Task: estimate the DFT-LDA result for Pb6ZnTe7 in R-3m (remark: doubtful: the gap is so narrow that the bands may be crossed or inverted).
Answer: calculated E_gap 0.1 eV

Q: What does PBEsol0 give for Mg2InVO6 in Cc?
A: The calculated E_gap is 4.3 eV.

Q: What does HSE06@PBE give for Mo2S3Te in P3m1?
A: The calculated E_gap is 0.8 eV.

Q: What does DFT (r2SCAN) give for HfW2CN2 in P3m1 (pressurized to 3 GPa)?
A: The calculated E_gap is 0.0 eV.

Task: estimate the DFT (PBE) result for 4H-carborundum (ε_biax = -0.8% in the (0001) plane).
Answer: calculated E_gap 2.2 eV
In experiments on unstrained SiC (4H, P63mc), the band gap is 3.26 eV (below 5 K).

Task: estimate the optB88-vdW result for Na2H2PCl in Pm.
Answer: calculated E_gap 0.0 eV

Task: estimate the HSE06@PBE result for a sheet of BiInSb4Te9 (-0.8% biaxial strain in its plane).
Answer: calculated E_gap 0.7 eV

Task: estimate the RPBE result for ZrSi5N8 in I-4.
Answer: calculated E_gap 3.4 eV

Task: estimate the SCAN result for Sn5C4Ge in R3m.
Answer: calculated E_gap 0.0 eV

Q: What does DFT (r2SCAN) give for TiTaMo2 in P4/mmm (on the lattice of TiTaRu2)?
A: The calculated E_gap is 0.0 eV.

Q: What does DFT (r2SCAN) give for TaNb4N5 in P-6m2 (ε_biax = +2.4% in the (11-20) plane)?
A: The calculated E_gap is 0.0 eV.

Q: What does DFT-LDA give for Ga2B2N3P in Pmm2 (pressurized to 4 GPa)?
A: The calculated E_gap is 0.0 eV.

Task: estimate the hybrid DFT (HSE06) result for Gd2O3 in P6/mmm.
Answer: calculated E_gap 3.0 eV
In experiments on Gd2O3 (cubic, Ia-3), the band gap is 5.4 eV.

Q: What does DFT (PBE) give for Ca2ZnN2 in I4/mmm (+2.4% strain along the [110] axis, no transverse cell relaxation)?
A: The calculated E_gap is 0.8 eV.
In experiments on unstrained Ca2ZnN2 (crystalline Ca2ZnN2, I4/mmm), the band gap is 1.6 eV (powder).

Task: estimate the HSE06@PBE result for Si2N2O in Cmc21 (+2% uniaxial strain along [100], other dimensions held).
Answer: calculated E_gap 6.2 eV

Q: What does HSE03 give for Al2NP in P-6m2?
A: The calculated E_gap is 0.4 eV.

Task: estimate the PBE+D2 result for SnSiSe2F2 in Pmn2_1 (with the lattice vectors of SnSiS2F2).
Answer: calculated E_gap 0.7 eV

Q: What does HSEsol give for Pt3S4Se2 in P-3m1?
A: The calculated E_gap is 0.4 eV.

Task: estimate the r²SCAN+D3(BJ) result for InBNP in P-6m2.
Answer: calculated E_gap 0.0 eV

Task: estimate the PBE+D3 result for beta-trisilicon tetranitride in P6_3/m (uniaxial [0001] strain of +0.75%).
Answer: calculated E_gap 4.0 eV
When unstrained Si3N4 (amorphous) is measured, the band gap is 5.0 eV (approximate value).

Task: estimate the DFT (PBEsol) result for Co2Pt3Al5 in Cmmm.
Answer: calculated E_gap 0.0 eV

Q: What does PBE+D3(BJ) give for ZrPtS4 in P2/m (+2.4% strain along the [010] axis, no transverse cell relaxation)?
A: The calculated E_gap is 0.6 eV.

Task: estimate the PW91 result for TaNbC in P3m1.
Answer: calculated E_gap 0.0 eV

Task: estimate the HSE06@PBE result for AgAlSSe in Cc (ε_biax = +1.5% in the (010) plane).
Answer: calculated E_gap 2.5 eV

Task: estimate the mBJ result for yttrium orthoniobate in I-4m2 (pressurized to 12 GPa).
Answer: calculated E_gap 2.8 eV
Experiment gives YNbO4 (monoclinic fergusonite, C2/c) at ambient pressure a band gap of 4.55 eV (powder, UV-vis diffuse reflectance).

Task: estimate the PBEsol0 result for K5CuSb2 in R-3m (ε_biax = -1.2% in the (0001) plane).
Answer: calculated E_gap 2.2 eV

Task: estimate the AM05 result for β-YPS in C2/m.
Answer: calculated E_gap 4.9 eV

Q: What does PBE+D3(BJ) give for 3R-MoS2 in R3m (+0.75% shear strain between [0001] and [11-20])?
A: The calculated E_gap is 0.8 eV.

Q: What does DFT (PBE) give for MgCdSiGeO6 in R3 (ε_biax = +0.75% in the (0001) plane)?
A: The calculated E_gap is 2.7 eV.

Q: What does PBEsol+D3(BJ) give for Al2SeS in P3m1?
A: The calculated E_gap is 1.1 eV.

Q: What does AM05 give for V2GaN MAX phase (+2% strain along the [0001] axis, no transverse cell relaxation)?
A: The calculated E_gap is 0.0 eV.

Task: estimate the PBE+SOC result for MgCdTe2 in P3m1 (ε_biax = +1.5% in the (0001) plane).
Answer: calculated E_gap 1.2 eV